First-principles data

At the r2SCAN level, V2AlSb3 [P-4m2, no. 115] shows a formation energy of -0.10 eV per atom.

According to r2SCAN+U+rVV10, Cs2RbCr2Cl7 [I4/mmm] has a site moments (Cr) of 3.55 μB.

According to r2SCAN+rVV10, K2HgReCl8 [P2/m, no. 10] has an energy above hull of 78 meV/atom, a cohesive energy of 3.12 eV/atom, a density of 3.54 g/cm³ and a formation energy with spin-orbit coupling of -1.352 eV/atom.

According to r2SCAN+rVV10 shifted to the HSE06 gap, K4GeBr6 [P4/mnc] has an onset of direct absorption at 1 per μm of 4.07 eV, a theoretical onset above band gap of 0.12 eV, an onset of direct absorption at 10 per μm of 4.10 eV, a direct absorption at 589 nm of 0.00 per μm and an efficiency of an ideal solar cell 0.5 μm thick by direct absorption of 0.0 %.

According to r2SCAN, CoS (cobaltous sulfide) [P6_3/m, no. 176] has a volume of 18.6 Å³ per atom. As measured, CoS (P63/mmc) has a volume of 12.66 Å³/atom (diffraction).

According to r2SCAN, Ca2Ir5InB2 [P4/mbm, no. 127] has a colour CIELAB (L*) of 75, a colour CIELAB (a*) of -3, a colour CIELAB (b*) of 4 and a colour CIELAB (C*) of 5.

At the r2SCAN+U+rVV10 level, Co2InBr8 [C2/m, no. 12] shows a largest spin moment within a sphere of 2.60 μB.

At the r2SCAN level, Sr2NiRuIn4 [Amm2] shows an electrons per atom (filled shells, Ni 3d) of 9.0, a band centre from the Fermi level (filled shells, Ni 3d) of -1.42 eV, an electrons per atom (filled shells, Ru 4d) of 7.7, a band centre from the Fermi level (filled shells, Ru 4d) of -1.44 eV, an electrons per atom (filled shells, In 5s) of 1.3 and a band centre from the Fermi level (filled shells, In 5s) of -5.60 eV.